Simulation summary

tetragonal LaZrSn (I4/mmm) | r2SCAN | mean atomic volume: 29.4 Å³/atom
monoclinic Cs2RbUBr8 (P2/m) | r2SCAN+rVV10 | mean atomic volume: 42.1 Å³/atom
orthorhombic YbMn2 (Ama2) | r2SCAN | mean atomic volume: 20.2 Å³/atom
triclinic AmS2O9 (P-1) | r2SCAN | mean atomic volume: 13.9 Å³/atom
V6W5Ru (Immm) | r2SCAN | mean atomic volume: 14.2 Å³/atom
monoclinic NaPdCl4 (P21/c) | r2SCAN+rVV10 | mean atomic volume: 22.9 Å³/atom
cubic Pt3In7 (Im-3m) | r2SCAN | mean atomic volume: 21.5 Å³/atom; vs experiment: volume = 20.95 Å³/atom (293 K, diffraction)
hexagonal CeNiAl (P-62m) | r2SCAN | mean atomic volume: 18.3 Å³/atom
NiPtGe2 (P21/m) | r2SCAN | mean atomic volume: 14.9 Å³/atom
monoclinic Sm4Fe3B6 (C2/m) | r2SCAN | mean atomic volume: 14.4 Å³/atom
double perovskite Cs2KTbCl6 | r2SCAN+rVV10 | mean atomic volume: 34.1 Å³/atom
TiB (Pnma) | r2SCAN | mean atomic volume: 10.6 Å³/atom; vs experiment: volume = 10.67 Å³/atom (diffraction)
rhombohedral K4CeBi3S8 (R-3m) | r2SCAN+rVV10 | mean atomic volume: 27.1 Å³/atom
trigonal ordered K1.5Na0.5CoCl4 (P-3m1) | r2SCAN+U+rVV10 | mean atomic volume: 27.4 Å³/atom
monoclinic PuCCl (C2/m) | r2SCAN+rVV10 | mean atomic volume: 20.1 Å³/atom
trigonal Ti2Rh3Cu (P-3m1) | r2SCAN | mean atomic volume: 13.9 Å³/atom